Computed values

Task: estimate the rSCAN result for orthorhombic Ag3Bi [Pmm2, #25].
Answer: calculated energy gap 0.00 eV

Q: What does GLLB-SC give for monoclinic CdMgSe4Zn2 [Cm, #8]?
A: The calculated energy gap is 2.42 eV.

Task: estimate the HSE06 result for hexagonal InTe [P63/mmc, #194] ((0001) in-plane biaxial strain of -1.2%).
Answer: calculated energy gap 0.77 eV
Measurements on InTe (P63/mmc) find a band gap of 1.8 eV (film, 2 layers, scanning tunnelling spectroscopy).

Q: What does GW (G0W0 from PBE) give for c-HfO2?
A: The calculated energy gap is 5.10 eV.
Experiment gives HfO2 (phase not stated) a band gap of 5.78 eV.

Q: What does HSEsol give for trigonal InN2Sc [P3m1, #156] (cell parameters taken from InAlN2)?
A: The calculated energy gap is 2.92 eV.

Q: What does PBE give for hexagonal Ag2Al3Cu3 [P-6m2, #187]?
A: The calculated energy gap is 0.00 eV.

Q: What does GW (G0W0 from PBE) give for InTaS2Se2 [Pm] (+1% biaxial strain in the (100) plane)?
A: The calculated energy gap is 0.62 eV.

Task: estimate the HSE06@PBE result for trigonal GeMgNP [P3m1, #156] (uniaxially strained by -1% along [11-20]).
Answer: calculated energy gap 2.04 eV

Task: estimate the LDA (VWN) result for rhombohedral AlCo [R-3m, #166] ((0001) in-plane biaxial strain of -1%).
Answer: calculated energy gap 0.00 eV
Experiment gives unstrained AlCo (Pm-3m) a band gap of 0 eV (metallic, no gap).

Q: What does GW (G0W0 from PBE) give for rhombohedral NaNbO3 [R3m, #160]?
A: The calculated energy gap is 3.85 eV.
Measurements on NaNbO3 (Pbcm) find a band gap of 3.26 eV.

Task: estimate the HSE06@PBE result for KSr2AsI2 [P-6m2] (on the lattice of RbSr2AsI2).
Answer: calculated energy gap 1.57 eV

Q: What does AM05 give for rhombohedral Hf2N5Ti2Zr [R3m, #160] (cell parameters taken from ZrTi2Nb2N5)?
A: The calculated energy gap is 0.00 eV.